{"formula": "Heusler ErAu₂In", "lab value": "volume 20.21 Å³/atom (diffraction)", "xc": "SevenNet-0 (machine-learned potential)", "volume [Å^3/atom]": 21}
{"formula": "Nb₂Mo₃", "sg": "R-3m", "xc": "DFT (PBEsol)", "volume [Å^3/atom]": 16}
{"formula": "PbCuTe2", "sg": "P4/nmm", "xc": "r2SCAN meta-GGA", "volume [Å^3/atom]": 29}
{"formula": "Bi₃SbO₂S₄", "sg": "Cm", "xc": "WC", "volume [Å^3/atom]": 22}
{"formula": "V₃Ni₂", "sg": "Fmmm", "xc": "SOGGA", "volume [Å^3/atom]": 12}
{"formula": "RuPt3Cu2Al2", "sg": "Fmmm", "xc": "r2SCAN meta-GGA", "volume [Å^3/atom]": 14}
{"formula": "CoPd₇Pt", "sg": "Imm2", "xc": "EAM (force field)", "volume [Å^3/atom]": 14}
{"formula": "Ta₂CSeS", "sg": "P2/m", "xc": "HSE06+D3(BJ)", "volume [Å^3/atom]": 16}
{"formula": "V₅W₃", "sg": "Cmmm", "xc": "HISS", "volume [Å^3/atom]": 14}
{"formula": "YAgAl", "sg": "P-6m2", "xc": "r2SCAN+D3(BJ)-ATM", "volume [Å^3/atom]": 21}
{"formula": "MgZnO₂", "sg": "P3m1", "xc": "HISS", "volume [Å^3/atom]": 12}
{"formula": "Eu₂Zn₃In", "sg": "Cm", "xc": "r2SCAN meta-GGA", "volume [Å^3/atom]": 23}
{"formula": "Sn3SiC2", "sg": "P1", "xc": "DFT (PBEsol)", "volume [Å^3/atom]": 19}
{"formula": "Co₄Sb₄Te₃S", "sg": "P1", "xc": "DFT (PBEsol)", "volume [Å^3/atom]": 19}
{"formula": "TiTe", "sg": "P4/nmm", "lab value": "TiTe (P63/mmc): volume 20.34 Å³/atom (diffraction)", "xc": "r2SCAN+D3(BJ)", "volume [Å^3/atom]": 22}
{"formula": "Ta2NbAl2", "sg": "P4/mbm", "xc": "PET-MAD-S 1.6 (machine-learned potential)", "volume [Å^3/atom]": 17}
{"formula": "ilmenite-type ZnSiO₃", "sg": "R-3", "lab value": "ZnSiO3 (C2/c): volume 11.05 Å³/atom (diffraction)", "xc": "SevenNet-0 (machine-learned potential)", "volume [Å^3/atom]": 9}
{"formula": "Rb₂CdSbH", "sg": "P2₁/m", "xc": "HSE06 hybrid DFT", "volume [Å^3/atom]": 35}
{"formula": "TiRu₆Si₅", "sg": "Cmmm", "xc": "r2SCAN meta-GGA", "volume [Å^3/atom]": 13}
{"formula": "AgInBi", "sg": "Immm", "xc": "r2SCAN meta-GGA", "volume [Å^3/atom]": 25}
{"formula": "V₃BC", "sg": "Cmcm", "xc": "r2SCAN meta-GGA", "volume [Å^3/atom]": 10}
{"formula": "La₆PtMg₂", "sg": "P-62m", "xc": "PET-OMat-S (machine-learned potential)", "volume [Å^3/atom]": 32}
{"formula": "Ta2Re2W3", "sg": "Cm", "xc": "HSE06 hybrid DFT", "volume [Å^3/atom]": 16}
{"formula": "SrCaAg₄Ge₂S₈", "sg": "P222", "xc": "DFT (PBEsol)", "volume [Å^3/atom]": 21}
{"formula": "Co12Cu3Pd", "sg": "P-6m2", "xc": "DFT (PBEsol)", "volume [Å^3/atom]": 11}
{"formula": "CsRb2Au3Sb2", "sg": "C2/m", "xc": "N12", "volume [Å^3/atom]": 34}
{"formula": "Pt₂NiTe₆", "sg": "P-31m", "xc": "DFT (PBEsol)", "volume [Å^3/atom]": 24}
{"formula": "In₄AlN₃P₂", "sg": "R3m", "xc": "DFT (PBEsol)", "volume [Å^3/atom]": 18}
{"formula": "BaCaZnN2", "sg": "I4mm", "xc": "DFT (PBEsol)", "volume [Å^3/atom]": 19}
{"formula": "Cs₄AsP₅", "sg": "Cm", "xc": "r2SCAN meta-GGA", "volume [Å^3/atom]": 37}
{"formula": "Sc₄AgAuHgAl", "sg": "C2/m", "xc": "DFT (PBEsol)", "volume [Å^3/atom]": 20}
{"formula": "Au₂LiPO₄", "sg": "I-4", "xc": "DFT (PBEsol)", "volume [Å^3/atom]": 12}